First-principles data

compound	space group	case	method	remark	result	measured
MgLa2Ni2	P4/mbm	+2% biaxial strain in the (001) plane	PBEsol	-	cell volume per atom 22 Å3/atom	-
SnGe2Si3N8	Pm, no. 6	[010] axis strained uniaxially by -1%	PBE	-	cell volume per atom 12 Å3/atom	-
Fe2PtNi	Cmmm, no. 65	-	PBEsol	-	cell volume per atom 12 Å3/atom	-
boron nitride	P-6m2, no. 187	-	rev-vdW-DF2	-	cell volume per atom 6 Å3/atom	BN (F-43m): volume = 5.91 Å³/atom (diffraction)
nitratine (NaNO3)	R-3c	-0.75% biaxial strain in the (0001) plane	PBEsol	without LO-TO splitting	highest phonon wavenumber at q = 0 (without LO–TO splitting) 1413 cm^-1	NaNO3 (R-3c): highest zone-centre phonon = 1384 cm⁻¹ (powder, film, micro-Raman)
Sr2ZrTiO6	Pmm2	-	MACE-MPA-0 (machine-learned potential)	-	cell volume per atom 14 Å3/atom	-
silicon	Ia-3, no. 206	-	EDIP (force field)	-	hardness (Vickers, empirical estimate) 2.115 GPa; polycrystalline longitudinal elastic wave velocity vl 7.502 km s⁻¹; polycrystalline shear wave velocity 2.370 km s⁻¹; Debye temperature ΘD from the average sound velocity 302.7 K	Debye temperature = 517 K (polycrystal, calorimetric, low-temperature heat capacity); Si (Fd-3m): longitudinal speed of sound = 9.04 km/s, transverse speed of sound = 5.84 km/s (approximate, anisotropic); Si (cubic, Fd-3m): Knoop hardness = 11.28 GPa (298 K)
cobalt orthosilicate	P2_1/c, no. 14	-	PBE+U	-	maximum local spin moment 2.750 Bohr magnetons	Co2SiO4 (Pnma): ordered moment = 3.35 μB (single crystal, for Co, Co2 site (4c), neutron diffraction)
NiAs-type nickel bismuthide	-	[0001] axis strained uniaxially by -1%	PET-OMAD-S (machine-learned potential)	-	cell volume per atom 19 Å3/atom	-
tetragonal perovskite lead titanate	-	-	PBEsol	-	orientationally averaged electronic relative permittivity εr,∞ 6.233; long-wavelength refractive index n∞ averaged over polarisation directions 2.497; Δn (ne − no) -0.062	electronic permittivity = 7 (300 K), refractive index = 2.6977 (at 589 nm)
InGaAl4N6	Cm, no. 8	[100] axis strained uniaxially by -1.5%	PBEsol	-	lattice constant a 11.57 angstrom; unit cell dimension b 3.193 angstrom; c 7.598 angstrom; theoretical density 4.608 g/cc; ⟨dNN⟩ 1.906 angstrom; shortest center-to-vertex distance in the Al coordination polyhedron 1.854 angstrom	-
Cs2LiSbBr6	Amm2	+2.25% shear strain between [001] and [100]	LDA	-	calculated minimum vertical band gap 0.505 eV	-
TiSnF8	-	2D sheet	HSEsol	-	calculated minimum vertical band gap 6.062 eV	-
TaNbVSi6	P2, no. 3	-	PBE	-	ΔHf -0.5 eV/atom	-
PdCr2RuP4	P-3m1	-	PBE	-	ΔHf -0.4 eV/atom	-
SiGe5N8	Pm	+1.5% shear strain between [010] and [001]	PET-MAD-S 1.6+D3(BJ) (machine-learned potential)	-	E_strain 0.635 meV atom⁻¹; shear stress τ 1.147 GPa	-
ordered Ga0.625Al0.375N	Cm, no. 8	[001] axis strained uniaxially by +2%	HSE06@PBE	-	calculated band gap Eg 3.9 eV	-
CuPt-ordered In0.5Ga0.5Sb	-	(0001) in-plane biaxial strain of -2.25%	PBE	-	min. optical phonon freq. at Γ (imag. as negative) 33.70 cm^-1	-
ordered GaP0.5As0.5	R3m, no. 160	-	LDA	-	electron effective mass 0.12 m0	-
cadmium iodide	-	2D sheet	WC	-	VBM depth below vacuum 6.3 eV	-
ordered Cd0.5Zn0.5Se	P3m1, no. 156	lattice fixed to that of CdZnS2	PBE	-	GH 7.79 GPa; aggregate Young's modulus Y (VRH) 22.71 GPa; C11 100.8 GPa; C12 87.43 GPa; C13 76.07 GPa	-
GaAlSb2	R3m	-	GW (G₀W₀@PBE)	-	calculated band gap Eg 0.9 eV	-
Li2MgSnGe2	R3m	-	PET-MAD-S 1.6 (machine-learned potential)	-	cell volume per atom 21 Å3/atom	-
Sc2AlN3	C2/m	-	PET-OMAD-S (machine-learned potential)	without LO-TO splitting	highest phonon wavenumber at q = 0 (without LO–TO splitting) 720 cm^-1	-
Li3LaPAs	P3m1, no. 156	-	AM05	-	ΔHf -1.0 eV/atom	-
wurtzite ZnTe	P63mc	+0.5% biaxial strain in the (0001) plane	PBEsol	-	calculated minimum vertical band gap 1.030 eV	ZnTe (P63mc): band gap = 2.3 eV (nanostructure, micro-photoluminescence of single nanowires at room temperature)
V5B2Si T2 phase	-	(001) in-plane biaxial strain of +1%	TPSS	-	average DOS within approximately ±0.4 eV of the Fermi level 0.485 states/eV per atom	-
PbSnBi2	R3m	-	LDA	-	average DOS within approximately ±0.2 eV of the Fermi level 0.530 states/eV per atom; Fermi velocity averaged over the Fermi surface 10.01 10⁵ m/s	-
Pd3Cu3Sn2	R-3m	at 4 GPa	PBE	-	average DOS within approximately ±0.2 eV of the Fermi level 0.309 states/eV per atom	-
CsCl-type rubidium iodide	Pm-3m, no. 221	+2% biaxial strain in (001), no Poisson relaxation	HSE06@PBE	-	calculated band gap Eg 4.3 eV	unstrained RbI (rocksalt, Fm-3m): band gap = 6.1 eV
Ba2Cd2BiAsF2	P4mm, no. 99	-	PET-MAD-S 1.6+D3(BJ) (machine-learned potential)	-	cell volume per atom 25 Å3/atom	-
Ga4P2AsSb	P-42m, no. 111	lattice fixed to that of In4P2AsSb	GFN1-xTB (tight binding)	-	K0 27 GPa	-